When CsKSiF6 (space group F-43m) is calculated with PBEsol (remark: doubtful), the Poisson's ratio νH in the Hill approximation is 0.310, the polycrystalline transverse sound velocity is 1.615 km s⁻¹ and the Debye temperature derived from elastic moduli is 207.4 K.
We ran r²SCAN on Sc (scandium) (space group Fm-3m) and found that its Poisson's ratio νH in the Hill approximation is 0.341, its polycrystalline longitudinal elastic wave velocity vl is 5.139 km s⁻¹, its polycrystalline transverse sound velocity is 2.526 km s⁻¹ and its Debye temperature derived from elastic moduli is 287.9 K. Experimentally, Sc (P63/mmc) has a Poisson's ratio of 0.279 (polycrystal, 295 K), a longitudinal speed of sound of 5.57 km/s, a transverse speed of sound of 3.07 km/s (polycrystal, transducer transit time) and a Debye temperature of 346 K (calorimetric, low-temperature limit).
We ran PBE on rock salt hafnium carbide and found that its Poisson's ratio νH in the Hill approximation is 0.193, its polycrystalline longitudinal elastic wave velocity vl is 6.157 km s⁻¹, its polycrystalline transverse sound velocity is 3.798 km s⁻¹ and its Debye temperature derived from elastic moduli is 536.3 K. Experiment gives HfC (Fm-3m) a Poisson's ratio of 0.17 (298 K, approximate value) and a Debye temperature of 461 K (NaCl type, 298 K, diffraction, X-ray Debye-Waller factors).
When CoNi3Al4 (space group Im-3m) is calculated with PBEsol, the Poisson's ratio νH in the Hill approximation is 0.315, the polycrystalline longitudinal elastic wave velocity vl is 6.690 km s⁻¹, the polycrystalline transverse sound velocity is 3.479 km s⁻¹ and the Debye temperature derived from elastic moduli is 511.6 K.
When Ag (silver) (space group Fm-3m) is calculated with r²SCAN, the Poisson's ratio νH in the Hill approximation is 0.367, the polycrystalline longitudinal elastic wave velocity vl is 3.729 km s⁻¹, the polycrystalline transverse sound velocity is 1.708 km s⁻¹ and the Debye temperature derived from elastic moduli is 221.8 K. Experimentally, it has a Poisson's ratio of 0.38 (bulk), a longitudinal speed of sound of 3.65 km/s (polycrystal, 295 K), a transverse speed of sound of 1.6 km/s (0.99 fine) and a Debye temperature of 225 K (fcc, bulk value).
When Mg3La (space group Fm-3m) is calculated with r²SCAN, the Poisson's ratio νH in the Hill approximation is 0.203, the polycrystalline longitudinal elastic wave velocity vl is 4.798 km s⁻¹, the polycrystalline transverse sound velocity is 2.928 km s⁻¹ and the Debye temperature derived from elastic moduli is 324.0 K.
We ran PET-OMat-S (machine-learned potential) on Sr2SbVO6 (space group Fm-3m) and found that its Poisson's ratio νH in the Hill approximation is 0.312, its polycrystalline longitudinal elastic wave velocity vl is 6.483 km s⁻¹, its polycrystalline transverse sound velocity is 3.387 km s⁻¹ and its Debye temperature derived from elastic moduli is 479.3 K.
We ran PBEsol on rock-salt ZrC (space group Fm-3m) and found that its Poisson's ratio νH in the Hill approximation is 0.210, its polycrystalline longitudinal elastic wave velocity vl is 8.307 km s⁻¹, its polycrystalline transverse sound velocity is 5.035 km s⁻¹ and its Debye temperature derived from elastic moduli is 709.2 K. Experimentally, ZrC (Fm-3m) has a Poisson's ratio of 0.2 (face-centred cubic), a longitudinal speed of sound of 8.24 km/s (298 K) and a Debye temperature of 699 K (experimental value quoted from Chang).